First-principles data

crystal; symmetry; case; theory; remark; result; experiment
Th2SnO2; I4/mmm; -; DFT-PBE; -; "mass density 9.76 g cm⁻³; energy relative to the most stable decomposition products 32 meV/atom; E_coh per atom 6.92 eV atom⁻¹; N(EF) 0.18 per eV per atom"; -
UBe2C2; P-3m1; -; the free ion's multiplets; -; effective magnetic moment of the free f ion at 300 K 3.7 μB; -
LuZrH3; R-3m; -; DFT (r2SCAN); -; E_f -0.59 eV atom⁻¹; -
Sr2CaSnS4; Pmn21; -; DFT (r2SCAN); -; computed energy gap 1.15 eV; -
CoS; F-43m; -; r2SCAN+rVV10; -; magnetic moment 1.50 μB/atom; -
Hf3Cu2AuIn3; I-4m2; -; DFT (r2SCAN); -; E_f -0.31 eV atom⁻¹; -
iron(III) vanadate; P-421m; -; PBE+U; -; computed energy gap 0.89 eV; FeVO4 (phase I, P-1): band gap = 2.1 eV
Tm2PtZn3; R-3m; -; DFT (r2SCAN); 4f moments left out; magnetic moment 0.00 μB/atom; -
Li2LaVN3; C2/m; -; r2SCAN+rVV10; -; "mass density 4.47 g cm⁻³; energy relative to the most stable decomposition products 141 meV/atom; E_coh per atom 4.94 eV atom⁻¹"; -
palladium(II) fluoride; Pbca; -; DFT (r2SCAN); -; cell volume per atom 14.4 Å^3/atom; PdF2 (P42/mnm): volume = 13.64 Å³/atom (diffraction)
Ti2N2BrCl; Pc; -; r2SCAN+rVV10; -; E_f -1.60 eV atom⁻¹; -
Rb4Pb3P4S15; P1; -; DFT-PBEsol; -; mass density 3.66 g cm⁻³; -
UO(OH)Cl·H2O; P1; -; r2SCAN+rVV10; -; E_f -1.92 eV atom⁻¹; -
Na2LiSe3; Pm; treated as non-magnetic; hybrid DFT (HSE06); -; E_f -0.91 eV atom⁻¹; -
Al3PS3; R-3m; -; r2SCAN+rVV10; -; "mass density 2.71 g cm⁻³; energy relative to the most stable decomposition products 61 meV/atom; E_coh per atom 4.48 eV atom⁻¹"; -
Tl2CdGeTe4; I-42m; -; r2SCAN with spin-orbit coupling; -; "r²SCAN spin-splitting energy ΔE at the VBM 0.000 meV; r2SCAN Rashba coefficient αR at the valence band maximum 0.06 eV Å; r2SCAN share of the spin texture along one axis near the VBM 50 %; CB-edge spin splitting Δc from r2SCAN 4 meV; r2SCAN VBM valley splitting 0.000 meV"; -
CdTe; Pm-3n; -; DFT-PBE; -; magnetic moment 0.00 μB/atom; -
zirconium nitride iodide; P21/m; -; DFT (LDA); -; mass density 5.69 g cm⁻³; ZrNI (FeOCl type, Pmmn): density = 5.31 g/cm³ (X-ray density, X-ray powder diffraction)
Sr2FeO3Cl; I4mm; -; r2SCAN+U; -; E_f -2.59 eV atom⁻¹; -
BaPaUO6; P4/nmm; -; r2SCAN+U; -; "mass density 7.24 g cm⁻³; energy relative to the most stable decomposition products 27 meV/atom"; -
Sr3TiVO7; I4mm; -; r2SCAN+U; -; magnetic moment 0.00 μB/atom; -
Fe4CuP; P-3m1; -; DFT (r2SCAN); -; "mass density 7.69 g cm⁻³; E_coh per atom 4.34 eV atom⁻¹; N(EF) 0.338 per eV per atom"; -
LiBaInP2; C2/c; -; DFT-PBE; -; cell volume per atom 25.2 Å^3/atom; -
CuCoF6; C2/m; -; r2SCAN+U; -; magnetic moment 0.25 μB/atom; -
Ni3Zr4S8; P3m1; -; hybrid DFT (HSE06); -; computed energy gap 0.68 eV; -
La2HgMnO6; P21/c; -; DFT-PBE; -; magnetic moment 0.00 μB/atom; -
Ag2Ni5O12; P-1; -; DFT (r2SCAN); -; cell volume per atom 10.9 Å^3/atom; -
Y4ScNi2BiF; I4/mcm; -; DFT (r2SCAN); the magnetic order is undecided; magnetic moment 0.26 μB/atom; -
MnO(SO4); Pnma; -; r2SCAN+U; -; compression modulus 95 GPa; -
Rb2CaO2; Ibam; -; r2SCAN+rVV10; -; computed energy gap 2.72 eV; -
CsNaNiP2; Cmcm; -; hybrid DFT (HSE06); -; computed min. direct gap 1.95 eV; -
SrMg4PbSb2; R-3m; -; DFT (r2SCAN); -; "mass density 4.56 g cm⁻³; energy relative to the most stable decomposition products 2 meV/atom; E_coh per atom 2.72 eV atom⁻¹"; -